First-principles data

Task: estimate the MACE-MPA-0 (machine-learned potential) result for NiSe2 (space group Pa-3).
Answer: volume 17.3 Å³/atom
In the lab, it shows a volume of 17.67 Å³/atom (diffraction).

Task: estimate the DFT (r2SCAN) result for ZnLiCsF<sub>4</sub> (space group P4/mmm, No. 123) (pressure: 4 GPa).
Answer: change in volume -8.278 %

Q: What does DFT (r2SCAN) give for ordered Sn<sub>0.5</sub>Si<sub>0.25</sub>Ge<sub>0.25</sub>O<sub>2</sub> (space group Imm2, No. 44)?
A: The volume is 10.4 Å³/atom.

Task: estimate the PBE+D3(BJ) result for Be3CS (space group P3m1).
Answer: shear modulus (Hill average) 32.86 GPa, Young's modulus (Hill average) 84.25 GPa, elastic constant C11 288.2 GPa, elastic constant C12 94.20 GPa and elastic constant C13 -12.41 GPa

Q: What does DFT-PBE give for an ultrathin sheet of SbScSe<sub>2</sub>Te?
A: The lowest optical phonon at the zone centre (negative if imaginary) is 48.59 cm⁻¹.

Task: estimate the DFT-PBE result for Sc<sub>2</sub>SeTe<sub>2</sub> (space group P-6m2, No. 187) ((0001) biaxial strain, ε = -1%) (remark: doubtful).
Answer: density of states within about 0.2 eV of the Fermi level 0.062 states/eV per atom

Task: estimate the DFT (LDA) result for InTe (space group Fm-3m) (+1% biaxial strain in the (001) plane).
Answer: lowest optical phonon at the zone centre (negative if imaginary) 81.38 cm⁻¹

Task: estimate the DFT-PBE result for Pb<sub>3</sub>Ga (space group P6<sub>3</sub>/mmc, No. 194) ((0001) biaxial strain, ε = +1%).
Answer: volume 29.7 Å³/atom

Q: What does PET-OMat-S (machine-learned potential) give for AlGa<sub>2</sub>P<sub>3</sub> (space group P3m1, No. 156) (+1.2% uniaxial strain parallel to [1-100])?
A: The energy relative to the unstrained cell is 1.147 meV/atom and the uniaxial stress, positive in tension is 1.482 GPa.

Task: estimate the DFT-PBEsol result for an ultrathin sheet of MoTaS<sub>4</sub> (+1.5% equibiaxial in-plane strain).
Answer: density of states within about 0.2 eV of the Fermi level 0.420 states/eV per atom

Task: estimate the DFT-PBEsol result for RuNi2Cu2 (space group I4/mmm).
Answer: formation energy 0.18 eV/atom

Q: What does PET-OMat-S (machine-learned potential) give for VTiO<sub>4</sub> (space group Pc, No. 7)?
A: The lowest optical phonon at the zone centre (negative if imaginary) is 63.94 cm⁻¹.

Q: What does DFT-PBE give for AlAu<sub>2</sub>Mg (space group P6<sub>3</sub>/mmc, No. 194) (-3% uniaxial strain parallel to [0001]) (remark: doubtful: the k-mesh, or the interpolation on it, may be too coarse)?
A: The density of states within about 0.2 eV of the Fermi level is 0.224 states/eV per atom.

Q: What does SCAN give for Sr2ZrMnO6 (space group P4/mmm) (remark: not the ground state; doubtful)?
A: The density of states within about 0.2 eV of the Fermi level is 0.066 states/eV per atom and the spin polarisation near the Fermi level is -26.70 %.

Task: estimate the CHGNet 0.3.0 (machine-learned potential) result for monoclinic HfNbV2O8 (space group P2/m, No. 10) ((001) biaxial strain, ε = +3%).
Answer: energy relative to the unstrained cell 12.54 meV/atom and mean in-plane stress, positive in tension 5.894 GPa

Q: What does MS2 give for a sheet of GeZrBi2Br2 (on the lattice of HfZrBi2Br2)?
A: The work function is 4.24 eV.